In3Al2P5 (space group R3m), (0001) in-plane biaxial strain of +1.2% by MACE-MPA-0 (machine-learned potential) => volume 24.5 Å³/atom
InGaSeTe (space group P3m1) by PET-OMAD-S+D3(BJ) (machine-learned potential) => volume 27.5 Å³/atom
β-Si3N4, at 7.5 gigapascals by r2SCAN => volume 10.1 Å³/atom; vs expt.: Si3N4 (P63/m) at ambient pressure: volume 10.39 Å³/atom (200 K, diffraction)
W3Mo5N8 (space group P3m1), at 4 GPa by MACE-MPA-0 (machine-learned potential) => volume 9.8 Å³/atom
Cs2ClI (space group R-3m) by PBEsol => volume 49.2 Å³/atom
Ca3Hf3Cd2C2 (space group P-4m2), (001) in-plane biaxial strain of +3% by CHGNet 0.3.0 (machine-learned potential) => volume 22.0 Å³/atom
GeSiO4 (space group Cmmm), (001) in-plane biaxial strain of +3% by LDA => volume 8.8 Å³/atom
MgHgH3F (space group Amm2), at 4 gigapascals by PW91 => volume 11.3 Å³/atom
NbMoCu6 (space group P-6m2), at 4 gigapascals by PBEsol => volume 12.5 Å³/atom
Ir2Pd2AlAs (space group P4mm) by PBEsol => volume 15.3 Å³/atom
half-Heusler LiAuSb by PBEsol => volume 21.1 Å³/atom
V6O7F5 (space group Amm2), Amm2 ordering, 43% unlike pairs by PBEsol => volume 10.5 Å³/atom
Ta2O5 (space group Pmm2), +3% uniaxial strain along [010] by PET-MAD-S 1.6 (machine-learned potential) (remark: doubtful) => volume 12.7 Å³/atom; vs expt.: unstrained Ta2O5 (Pmmm): volume 12.73 Å³/atom (diffraction)
LaY (space group P-6m2), +3.6% biaxial strain in the (0001) plane by PBEsol => volume 34.4 Å³/atom
La2CrN2O2 (space group P-6m2), at 3 GPa by MS2 => volume 14.4 Å³/atom
NbWMo2S8 (space group P-6m2) by GFN1-xTB (tight binding) (remark: doubtful: it relaxed to a cell whose proportions differ from the given one's by over 8%) => volume 17.2 Å³/atom
LaPd2Ga3 (space group P6/mmm), (10-10) in-plane biaxial strain of -1.2% by PBEsol => volume 17.7 Å³/atom; vs expt.: unstrained LaPd2Ga3 (P6/mmm): volume 18.29 Å³/atom (diffraction)
ZB GaAs, (110) in-plane biaxial strain of +0.75% by PBEsol+D3(BJ) => volume 22.3 Å³/atom; vs expt.: unstrained GaAs (F-43m): volume 22.59 Å³/atom (diffraction)
Ti2WSi2Ge4 (space group C2), +2.4% strain applied along the [010] axis by r2SCAN => volume 15.1 Å³/atom
InB2N3 (space group Cmc21), -1.5% biaxial strain in the (100) plane by PET-OMAD-S (machine-learned potential) => volume 8.1 Å³/atom
Cd2SnS2Te (space group Imm2) by PET-OMat-S (machine-learned potential) => volume 24.8 Å³/atom
CrWN2 (space group Pmm2) by PBE (remark: doubtful) => volume 9.3 Å³/atom
rhombohedral Sb by LDA => volume 29.0 Å³/atom; vs expt.: volume 29.96 Å³/atom (4 K, diffraction)
WC-type NbN, (0001) in-plane biaxial strain of +2% by PBEsol => volume 11.0 Å³/atom; vs expt.: unstrained NbN (P-6m2): volume 10.44 Å³/atom (diffraction)
Mg2SnSiN4 (space group C2), +3.6% biaxial strain in the (001) plane by PBE => volume 13.0 Å³/atom
WMo2N3 (space group P-6m2) by PET-OMat-S (machine-learned potential) => volume 10.1 Å³/atom
RhNi2AgAl4 (space group P4/mmm) by PET-OMat-S (machine-learned potential) => volume 13.5 Å³/atom
wurtzite AlSb, (11-20) in-plane biaxial strain of -1.2% by PBE => volume 29.8 Å³/atom; vs expt.: unstrained AlSb (F-43m): volume 28.86 Å³/atom (diffraction)
BiS3 (space group R3m) by MACE-MPA-0 (machine-learned potential) => volume 25.9 Å³/atom
GeSb2Te4 (space group I-4m2) by PW91 => volume 32.7 Å³/atom
PbSnAs2 (space group R3m) by SevenNet-l3i5+D3(BJ) (machine-learned potential) => volume 33.3 Å³/atom
gamma′-TaCo3, (110) in-plane biaxial strain of -0.75% by optB88-vdW => volume 11.8 Å³/atom; vs expt.: unstrained TaCo3 (Pm-3m): volume 12.36 Å³/atom (diffraction)